Computed values

Task: estimate the PBE+D4 result for Mg3ZnO4 (P4/mmm).
Answer: atomic volume 9.5 Å3/atom

Task: estimate the MACE-MPA-0 (machine-learned potential) result for Co2NiSi6 (I4/mmm) (-2% uniaxial strain along [100]).
Answer: atomic volume 13.0 Å3/atom

Task: estimate the LDA result for monoclinic In3AlSb2Bi2 (Cm).
Answer: atomic volume 33.6 Å3/atom

Q: What does PBE give for orthorhombic ZrTa2NbN4 (Cmmm) (pressure: 1.5 GPa)?
A: The atomic volume is 11.0 Å3/atom.

When unstrained C (Fmmm) is measured, the volume is 8.74 Å³/atom (diffraction).
Task: estimate the optB88-vdW result for orthorhombic carbon (Fmmm) (uniaxial strain ε = +2% along [100]).
Answer: atomic volume 9.0 Å3/atom

Task: estimate the r²SCAN result for cubic WMoO6 (Fm-3m) (+1.2% (001) biaxial strain).
Answer: atomic volume 14.0 Å3/atom

Q: What does r²SCAN give for tetragonal Re3MoO12 (P4/mmm)?
A: The atomic volume is 13.2 Å3/atom.

Q: What does rev-vdW-DF2 give for rhombohedral GeSi2C2 (R3m) (pressure: 1.5 GPa)?
A: The atomic volume is 12.5 Å3/atom.

Task: estimate the PBEsol result for orthorhombic Ba2TiSnO6 (Amm2).
Answer: atomic volume 13.6 Å3/atom

Q: What does PET-MAD-S 1.6+D3(BJ) (machine-learned potential) give for trigonal InAl2N3 (P3m1) (uniaxial strain ε = -3% along [1-100])?
A: The atomic volume is 11.8 Å3/atom.

Task: estimate the r²SCAN result for cubic TaMo (Pm-3m).
Answer: atomic volume 16.7 Å3/atom

Experiment gives VO2 (P42/mnm) a volume of 9.77 Å³/atom (diffraction).
Q: What does PBE give for rutile VO2 (P42/mnm)?
A: The atomic volume is 10.0 Å3/atom.

Task: estimate the SevenNet-0 (machine-learned potential) result for tetragonal Pb3ZrTi2O9 (P4mm) (+2.4% (100) biaxial strain).
Answer: atomic volume 14.7 Å3/atom

Q: What does LDA give for tetragonal Rb2CsScF6 (I4/m) (+2.4% (110) biaxial strain)?
A: The atomic volume is 19.0 Å3/atom.

In the lab, PtSi (Pnma) at ambient pressure shows a volume of 14.95 Å³/atom (diffraction).
Q: What does r²SCAN give for PtSi (Pnma) (at 12 GPa)?
A: The atomic volume is 14.3 Å3/atom.

As measured, unstrained PbTiO3 (P4mm) has a volume of 12.66 Å³/atom (90 K, diffraction).
Q: What does MACE-MPA-0 (machine-learned potential) give for tetragonal lead(II) titanate (-1% (110) biaxial strain)?
A: The atomic volume is 14.2 Å3/atom.